Calculated properties

| Compound | Space group | Theory | Result | experiment |
|---|---|---|---|---|
| LiCuTe | P63mc | DFT-HSE06 | calculated band gap 1.9 eV | - |
| Li₃NiO₃ | P4₂/mnm | DFT-r2SCAN | largest altermagnetic splitting 0.10 eV; mean altermagnetic splitting 0.011 eV; lead of the best altermagnetic order over the best other 0.0 meV per magnetic atom | - |
| AlGaOs | Fdd2 | DFT-PBE | density 11.12 g/cm³; energy above competing phases 26 meV/atom; cohesive energy 5.18 eV/atom | - |
| Cu₃KO₁₂V₄ | Im3̄ | DFT-r2SCAN | largest atomic moment 0.52 μB; magnetisation 0.00 T; size of the spin polarisation at Fermi level 100 % | - |
| Ca₃Mn₄N₇ | P1 | DFT-r2SCAN | energy of formation -0.7 eV/atom | - |
| AsPtU | Cc | DFT-r2SCAN | density 13.17 g/cm³; cohesive energy 5.65 eV/atom; states at Fermi level 0.717 per eV per atom | - |
| tin monotelluride | Pnma | HSEsol | volume 31 Å³/atom | SnTe (Fm-3m): volume 31.45 Å³/atom (diffraction) |
| HfSiTa₄ | P3m1 | DFT-r2SCAN | energy of formation -0.1 eV/atom | - |